First-principles data

We ran r2SCAN+rVV10 on glaserite-type K3ScV2O8 and found that its effective mass of electrons is 1.61 m₀.
When BaCaGdNbO6 in P222 is calculated with r2SCAN, the ΔHf is -3.31 eV/atom.
When the (510) surface of Rh2AuSn4 in C2/m is calculated with r2SCAN, the γ_surf is 0.92 J/m².
When tetragonal barium niobium oxide (Ba2Nb5O9) in #123 is calculated with r2SCAN+rVV10, the average volume per atom is 13.3 A^3/atom. Experiment gives it a volume of 13.29 Å³/atom (diffraction).